Computed values

AlFeMn<sub>2</sub>Ta<sub>2</sub> (space group Cmcm) was studied in PET-OMat-S (machine-learned potential), where its V/N equals 13.6 A^3/atom.
Within LDA, CsCl-type HgCa is found to have a V/N of 24.4 A^3/atom.
Within r2SCAN, Ru4Cu3Al3 (space group Cm) is found to have a V/N of 13.1 A^3/atom.
Within PBEsol, CdAl<sub>2</sub>Mg<sub>2</sub>S<sub>6</sub> (space group C2/m) is found to have a V/N of 18.2 A^3/atom.
Within r2SCAN, GaCr<sub>2</sub>VO<sub>6</sub> (space group R3) (remark: not the ground state) is found to have a V/N of 9.9 A^3/atom.
Within HSE06, Al<sub>15</sub>La<sub>3</sub>Si<sub>5</sub>O<sub>37</sub> (space group Cc) is found to have a V/N of 10.2 A^3/atom.
Within SevenNet-0+D3(BJ) (machine-learned potential), PdS<sub>2</sub>Br<sub>6</sub> (space group P-1) is found to have a V/N of 28.4 A^3/atom.
Ga<sub>5</sub>CuRu<sub>4</sub> (space group P4/mmm) was studied in r2SCAN, where its V/N equals 13.4 A^3/atom.
WC2 (space group R-3m) was studied in LDA, where its V/N equals 8.3 A^3/atom.
Pb6SiGeO2 (space group P4/mmm) was studied in LDA, where its V/N equals 23.2 A^3/atom.
In the lab, PtO (P42/mmc) shows a volume of 12.34 Å³/atom (diffraction). PtO (space group P4<sub>2</sub>/m) was studied in OFR2, where its V/N equals 12.0 A^3/atom.
L12 NbCo3 (space group Pm-3m) was studied in PBEsol, where its V/N equals 11.5 A^3/atom.